1. monoclinic NaTlCdS2 (C2/m): r2SCAN meta-GGA static dielectric constant 14.9
2. YNaSTe (Cmmm): DFT (PBEsol) (remark: doubtful) static dielectric constant 19.9
3. delafossite copper(I) aluminate (R-3m): r2SCAN+D4 static dielectric constant 9.0 [observed: static permittivity 9.3 (single crystal, in the basal plane, infrared reflectance and fringe fit)]
4. trigonal BaPbWO6 (P312): r2SCAN meta-GGA static dielectric constant 25.9
5. RbCsY2Se4 (P-6m2): DFT (PBEsol) static dielectric constant 12.4
6. InVO4 (Cmcm): PBEsol+U static dielectric constant 9.5
7. Li2H4O2BrI (Pmm2), +0.5% uniaxial strain along [001]: DFT-LDA static dielectric constant 11.3
8. rhombohedral InAl4PAs4 (R3m), +1.5% [0001] uniaxial strain, lateral dimensions fixed: r2SCAN meta-GGA static dielectric constant 11.0
9. monoclinic Sr5MgSeS5 (Cm): DFT (PBEsol) static dielectric constant 17.0
10. rhombohedral FrRb2Ag3Bi2 (R-3m): r2SCAN meta-GGA static dielectric constant 12.6
11. rhombohedral Mg2CdZn2Se5 (R3m), under biaxial strain of +0.5% in the (0001) plane: DFT (PBEsol) (remark: doubtful) static dielectric constant 9.4
12. LiC2S2 (C2/m): r2SCAN+D3(BJ) static dielectric constant 8.6
13. tetragonal CuBS2 (I-42d), under biaxial strain of +3% in the (110) plane: r2SCAN+D3(BJ) static dielectric constant 9.4
14. Zn3MoO6 (R3), -1% biaxial strain in the (0001) plane: r2SCAN meta-GGA static dielectric constant 26.3
15. RbAgCdTe2 (I-4m2): DFT (PBEsol) (remark: doubtful) static dielectric constant 14.4
16. RbNaMg2P2 (P4mm): DFT (PBEsol) (remark: doubtful) static dielectric constant 14.1
17. triclinic SrCu2SiS3Se (P1), under biaxial strain of -0.8% in the (001) plane: DFT (PBEsol) static dielectric constant 12.7
18. monoclinic KAuICl (Cm): r2SCAN meta-GGA static dielectric constant 3.8
19. KTlTeSe4 (Cm): DFT (PBEsol) (remark: doubtful) static dielectric constant 30.4
20. cubic Mg6TiO8 (Fm-3m): DFT (PBEsol) static dielectric constant 12.4
21. orthorhombic Rb2K3AuO2Te (Pmm2), keeping the Rb2K3AgO2Te lattice: r2SCAN meta-GGA static dielectric constant 7.3
22. triclinic Zn6S2Te3Se (P1): r2SCAN meta-GGA static dielectric constant 10.1
23. monoclinic Ba2LaNbO6 (C2/m), ε_[010] = +2%, uniaxial: r2SCAN meta-GGA static dielectric constant 58.1 [observed: unstrained Ba2LaNbO6 (C2/m): static permittivity 45 (Hakki-Coleman resonator)]
24. Cs2Mg2PBi (P4mm): DFT (PBEsol) (remark: doubtful) static dielectric constant 13.9